Calculated properties

TiCd in #166 was studied in SCAN (remark: doubtful: it includes the strain energy of another functional's geometry), where its energy difference ΔE with respect to the P4/nmm phase equals 161.4 meV atom⁻¹.
K2Se3 in #36 was studied in DFT (PBE), where its calculated band gap equals 0.67 eV.
Within rSCAN, HfTaN2 in #187 (4 GPa) is found to have a density of states N(E) averaged over approximately EF ± 0.2 eV of 0.310 states/eV per atom and a ⟨vF⟩ of 5.045 10⁵ m/s.
MgNb2O6 in Cmmm was studied in DFT (PBE), where its average volume per atom equals 11.7 Å³ per atom. Experiment gives MgNb2O6 (Pbcn) a volume of 11.31 Å³/atom (diffraction).